[GW (G0W0 from PBE)] wurtzite LiBr: calculated smallest direct gap = 7.347 eV; vs measured: LiBr (Fm-3m): band gap = 7.6 eV
[HSE] ordered Ge0.5Si0.5O2 (Cmmm, #65), +1.5% uniaxial strain along [100]: calculated smallest direct gap = 4.293 eV
[PET-MAD-S 1.6+D3(BJ) (machine-learned potential)] ordered Mg0.5Zn0.5Te (P-4m2, #115): volume = 30.4 Å³ per atom
[PBE+D3(BJ)] WHfS4 (P21/m), at 6 GPa: volume = 17.9 Å³ per atom
[GGA-PBE] ordered Mg0.5Zn0.5O (P3m1, #156), -1.5% biaxial strain in the (11-20) plane: calculated band gap = 1.71 eV; vs measured: Mg0.5Zn0.5O (alloy): band gap = 4.5 eV (film)
[rev-vdW-DF2] PbSnI6 (R3, #146), -1.6% uniaxial strain along [11-20]: hole mass (harmonic mean over directions) = 0.894 m_e, energy relative to the unstrained cell = 0.486 meV/atom, uniaxial stress, positive in tension = -0.231 GPa
[r²SCAN] Si11C (Pm, #6), +1% biaxial strain in the (001) plane: volume = 18.6 Å³ per atom
[SevenNet-l3i5 (machine-learned potential)] IrCuCd4Al2 (R3m, #160): formation energy = -0.04 eV per atom
[GGA-PBE] MgS (P6_3mc, #186), at 3 GPa: volume = 22.5 Å³ per atom; vs measured: MgS (Fm-3m) at ambient pressure: volume = 17.61 Å³/atom (diffraction)
[HSE06@PBE] Sn3GeO8 (Pmmm), -1.5% biaxial strain in the (001) plane, other dimensions held: calculated smallest direct gap = 2.948 eV
[GGA-PBEsol] GaP (P-6m2, #187): longitudinal speed of sound in a polycrystal = 5.067 km/s, transverse speed of sound in a polycrystal = 2.490 km/s, elastic Debye temperature = 323.5 K; vs measured: GaP (F-43m): longitudinal speed of sound = 6.32 km/s (298 K), transverse speed of sound = 3.75 km/s; GaP (zincblende, F-43m): Debye temperature = 445 K
[LDA] ordered Ge2.5Si0.5N4 (I-4, #82), +3% biaxial strain in the (001) plane, other dimensions held: calculated band gap = 1.22 eV
[GW (G0W0 from PBE)] CuAu-ordered In0.5Ga0.5P: calculated band gap = 1.40 eV; vs measured: In0.5Ga0.5P (phase not stated): band gap = 1.86 eV (lattice-matched to GaAs; varies with ordering)
[PET-OMAD-S (machine-learned potential)] WTeSe6 (R-3): bulk modulus = 47 GPa
[PET-OMAD-S (machine-learned potential)] La3Ag3Si2Ge (P-6, #174), -1% biaxial strain in the (0001) plane: volume = 21.6 Å³ per atom
[rSCAN] Ag3AuCu2Sn2 (Amm2, #38): volume = 17.4 Å³ per atom
[PBE+D3(BJ)] CeOSe (F-43m, #216) (remark: doubtful): electron effective mass = 3.18 electron masses
[GGA-PBEsol] ordered Hg0.5Zn0.5S0.5Te0.5 (P3m1, #156), at 6 GPa: change in volume = -9.388 %
[SevenNet-l3i5 (machine-learned potential)] BiGaO3 (P6_3/mmc, #194): lowest optical phonon at the zone centre (negative if imaginary) = 51.64 cm⁻¹
[MACE-MPA-0 (machine-learned potential)] ZrNb2H4 (I41/a): shear modulus (Hill average) = 64.57 GPa, Young's modulus (Hill average) = 172.9 GPa, elastic constant C11 = 266.0 GPa, elastic constant C12 = 144.1 GPa, elastic constant C13 = 135.2 GPa, elastic constant C33 = 249.5 GPa
[GGA-PBEsol] CaPd2As2 (I4/mmm, #139): density of states within about 0.2 eV of the Fermi level = 0.369 states/eV per atom
[GGA-PBE] BaPbSn2F8, atomically thin sheet: ionization energy = 6.02 eV
[r²SCAN] CsFeRhF6 (Imma, #74): largest spin moment on one atom = 3.830 μB
[GGA-PBEsol] stannite-type Cu2HgGeS4: melting point = 962.8 K; vs measured: melting point = 907 °C (congruent)
[GGA-PBEsol] Zr3Ag3Zn2 (Pmm2): volume = 18.0 Å³ per atom
[GGA-PBE] Ni3Cu5 (P2/m, #10), +0.75% biaxial strain in the (010) plane: calculated band gap = 0.00 eV
[GGA-PBE] PbCo2CO (Fmmm, #69): density = 7.550 g/cm³, mean distance to the nearest neighbour = 2.027 Å, lattice constant a = 8.248 Å, lattice constant b = 8.641 Å, lattice constant c = 8.716 Å, mean distance from the Pb site to its 16 nearest neighbours = 3.121 Å
[SevenNet-l3i5 (machine-learned potential)] SnZrO3 (R3m) (remark: without LO-TO splitting): highest zone-center phonon = 526 cm⁻¹
[optB86b-vdW] In3Ga3WO12 (R3, #146): volume = 11.5 Å³ per atom
[PBE+U] GdSeO3Cl (Pnma, #62): largest spin moment on one atom = 6.840 μB
[GGA-PBEsol] BiSb5Se9, atomically thin sheet, +0.8% uniaxial strain in its plane, at right angles to a shortest lattice vector: energy relative to the unstrained cell = 0.343 meV/atom, uniaxial stress, positive in tension = 0.519 N/m
[HSE06@PBE] MoSeTe (P3m1, #156), +3% shear strain between [11-20] and [0001]: calculated band gap = 0.62 eV